Calculated properties

Calculations on Sc₇BiO₄Se₈ in I4mm, tetragonal with SevenNet-l3i5 (machine-learned potential) yield a volume per atom of 20.0 Å³/atom. Calculations on SrTaCl₇ in P2₁/m, monoclinic with r2SCAN yield a volume per atom of 25.5 Å³/atom. Calculations on NbPt₃ in Pm-3m, cubic (+0.75% strain applied along the [001] axis) with PBEsol yield a volume per atom of 15.4 Å³/atom. Experimentally, unstrained NbPt3 (P21/m) has a volume of 15.35 Å³/atom (diffraction). With rev-vdW-DF2, we obtain for HfSn3S8 in P3m1 a volume per atom of 22.9 Å³/atom. With PBEsol, we obtain for Zr4GaSiC2 in P-6m2 (-1.2% biaxial strain in the (10-10) plane) a volume per atom of 16.0 Å³/atom. Calculations on SrPbW₂O₈ in I-4, tetragonal with TPSS yield a volume per atom of 15.0 Å³/atom. With r2SCAN, we obtain for CuAsN₂ in C2, monoclinic a volume per atom of 11.6 Å³/atom. With r2SCAN, we obtain for Tl₂ZnF₄ in I4/mmm, tetragonal ((001) plane strained biaxially by -2%) a volume per atom of 16.4 Å³/atom. With r2SCAN+rVV10, we obtain for Ta₄MoSSe₉ in R3m, rhombohedral ((0001) plane strained biaxially by +2.4%) a volume per atom of 22.4 Å³/atom. With r2SCAN, we obtain for Hf₂ZrN₂ in R3m, rhombohedral (under 10 GPa pressure) a volume per atom of 13.4 Å³/atom. Calculations on MnB4 in Pnnm (+0.75% uniaxial strain along [100]) with PET-OMat-S (machine-learned potential) yield a volume per atom of 7.2 Å³/atom. Experimentally, unstrained MnB4 (C2/m) has a volume of 7.33 Å³/atom (diffraction). Calculations on Xe in P63/mmc (at 3 GPa) with PET-OMat-S+D3(BJ) (machine-learned potential) yield a volume per atom of 42.7 Å³/atom. Calculations on C₁₄H₉I in Pnma, orthorhombic with HSE06+D3(BJ) yield a volume per atom of 11.1 Å³/atom. In experiments on it, the volume is 11.48 Å³/atom (293 K, diffraction). Calculations on MnCu₁₄Al in P4/mmm, tetragonal with HSE06 yield a volume per atom of 12.4 Å³/atom. With vdW-DF, we obtain for scheelite SrWO₄ in I4₁/a, tetragonal a volume per atom of 15.8 Å³/atom. With r2SCAN, we obtain for PuIr₃B₂ in P6/mmm, hexagonal ((0001) plane strained biaxially by +1.6%) a volume per atom of 13.8 Å³/atom. With GFN1-xTB (tight binding), we obtain for wurtzite GaP in P63mc a volume per atom of 22.5 Å³/atom. Measurements on GaP (F-43m) find a volume of 20.24 Å³/atom (diffraction). With SevenNet-l3i5 (machine-learned potential), we obtain for GeSi₇ in R-3m, rhombohedral ((0001) plane strained biaxially by +2.4%) a volume per atom of 24.1 Å³/atom. With PET-OMat-S+D3(BJ) (machine-learned potential), we obtain for La₄Ti₃O₁₂ in R-3, rhombohedral (under 3 GPa pressure) a volume per atom of 12.1 Å³/atom. Experimentally, La4Ti3O12 (R-3) at ambient pressure has a volume of 12.33 Å³/atom (diffraction). Calculations on Ti₄NbCN₄ in R3m, rhombohedral with MACE-MPA-0 (machine-learned potential) yield a volume per atom of 9.9 Å³/atom. Calculations on HfZrCuAgSn₄ in Pmm2, orthorhombic with PBEsol yield a volume per atom of 20.1 Å³/atom. Calculations on Sc₃PtAu₂ in P4/mmm, tetragonal with MACE-MPA-0 (machine-learned potential) yield a volume per atom of 19.1 Å³/atom. Calculations on Pb₃S₂Te in P-3m1, trigonal (P-3m1 ordering, 17% unlike pairs) with MACE-MPA-0 (machine-learned potential) yield a volume per atom of 29.8 Å³/atom. With HSE06, we obtain for Pb₄CdS₄Te in I4/m, tetragonal (+1% strain applied along the [100] axis) a volume per atom of 27.3 Å³/atom. With PET-OMat-S (machine-learned potential), we obtain for NbIrCoAl in P4₂/mmc, tetragonal a volume per atom of 14.6 Å³/atom. Calculations on CePtSi in P63/mmc with PBEsol yield a volume per atom of 19.9 Å³/atom. Calculations on AuIn₂ in Pnma, orthorhombic ((010) plane strained biaxially by +2%) with PET-MAD-S 1.6 (machine-learned potential) yield a volume per atom of 22.9 Å³/atom. In experiments on unstrained AuIn2 (Fm-3m), the volume is 22.91 Å³/atom (diffraction). With PBEsol, we obtain for Ni₈GaGe₂ in Immm, orthorhombic a volume per atom of 11.5 Å³/atom. With MACE-MPA-0+D3(BJ) (machine-learned potential), we obtain for MgGa₂GeN₄ in Amm2, orthorhombic a volume per atom of 11.8 Å³/atom. With HSE06, we obtain for rock-salt CdS ((110) plane strained biaxially by -3%) a volume per atom of 19.7 Å³/atom. Experimentally, unstrained CdS (F-43m) has a volume of 24.81 Å³/atom (diffraction). With r2SCAN, we obtain for perovskite BiInO₃ in Pna2₁, orthorhombic (-0.8% strain applied along the [010] axis) a volume per atom of 14.1 Å³/atom. Measurements on unstrained BiInO3 (Pna21) find a volume of 13.99 Å³/atom (diffraction). Calculations on Sr₂CaMgCl₈ in Cmmm, orthorhombic with HSE06 yield a volume per atom of 29.3 Å³/atom.